Calculations on AuGa2 in Fm-3m with PET-MAD-S 1.6 (machine-learned potential) yield a V/N of 18.8 Å³ per atom. In the lab, AuGa2 (Fm-3m) shows a volume of 18.57 Å³/atom (diffraction). Calculations on NaGeBiTe3 in P3m1 with MACE-MPA-0 (machine-learned potential) yield a V/N of 31.6 Å³ per atom. Calculations on Bi5SbTe8S in Cm with rev-vdW-DF2 yield a V/N of 33.7 Å³ per atom. With SevenNet-l3i5 (machine-learned potential), we obtain for MgPbSSe in C2/m a V/N of 23.9 Å³ per atom. Calculations on Nb3ZnMgIn in I4/mmm with r²SCAN yield a V/N of 17.9 Å³ per atom. Calculations on Cr2B in I4/mcm with r²SCAN yield a V/N of 9.2 Å³ per atom. Measurements on Cr2B (I4/mcm) find a volume of 9.67 Å³/atom (diffraction). With HSE06, we obtain for SrCa5O6 in C2/m a V/N of 14.5 Å³ per atom. With PET-OMat-S (machine-learned potential), we obtain for MnPdGa2 in P4/mmm a V/N of 14.2 Å³ per atom. Calculations on MgAg2GeS4 in I-4 with HSE06 yield a V/N of 22.6 Å³ per atom. With SG4, we obtain for Ca2CdHgGe2 in P-4m2 a V/N of 23.2 Å³ per atom. With r²SCAN, we obtain for Pd4AuZn5 in P4/mmm a V/N of 14.3 Å³ per atom. Calculations on Zr12Al5InN6 in P-62m with GGA-PBEsol yield a V/N of 16.3 Å³ per atom. Calculations on MgAgCu2 in I4/mmm with EAM (force field) yield a V/N of 16.0 Å³ per atom. With GGA-PBEsol, we obtain for TaMo2Si4 in Amm2 a V/N of 14.0 Å³ per atom. Calculations on BeCd3Te4 in I-42m with GGA-PBEsol yield a V/N of 30.7 Å³ per atom. Calculations on Y2Pt3ZnCd2 in Cm with r²SCAN yield a V/N of 20.1 Å³ per atom. Calculations on YAlO3 in Pmc2_1 with r²SCAN yield a V/N of 10.9 Å³ per atom. In experiments on YAlO3 (P63/mmc), the volume is 12.34 Å³/atom (diffraction). Calculations on CdZn2Se3 in P31m with Stillinger-Weber (force field) yield a V/N of 24.3 Å³ per atom. Calculations on Sr4Ca6PdIr3 in P1 with GGA-PBEsol yield a V/N of 28.9 Å³ per atom. With optPBE-vdW, we obtain for Mg7ZnSeTe7 in Pmm2 a V/N of 32.9 Å³ per atom. With r2SCAN+SOC, we obtain for MoNiSi in Pnma a V/N of 12.6 Å³ per atom. Calculations on Ba4AlInSn2As2 in Pm with MACE-MPA-0 (machine-learned potential) yield a V/N of 37.6 Å³ per atom. Calculations on AgCuIn2Te4 in I-42m with GGA-PBEsol yield a V/N of 31.2 Å³ per atom. Calculations on NaLi3O4 in Cm with PBEsol+D3 yield a V/N of 10.1 Å³ per atom. Calculations on SnPtO4 in C2/m with rVV10 yield a V/N of 12.6 Å³ per atom. Calculations on Ni2Sn3 in P6_3/mmc with r²SCAN yield a V/N of 18.7 Å³ per atom. Calculations on Sc10Sb5As3Se2 in Pm with PET-OMAD-S (machine-learned potential) yield a V/N of 22.1 Å³ per atom. Calculations on SrAu2Zn2 in I4/mmm with SevenNet-0 (machine-learned potential) yield a V/N of 21.9 Å³ per atom. Calculations on ZrNbSe4 in P2/m with rVV10 yield a V/N of 24.2 Å³ per atom. With GGA-PBEsol, we obtain for Sr2SiGeH12 in R-3m a V/N of 9.6 Å³ per atom. Calculations on Ti4Ir2Ru in P-1 with GGA-PBEsol yield a V/N of 14.5 Å³ per atom. With r²SCAN, we obtain for Zr3TiVN5 in Imm2 (remark: not the ground state) a V/N of 11.2 Å³ per atom.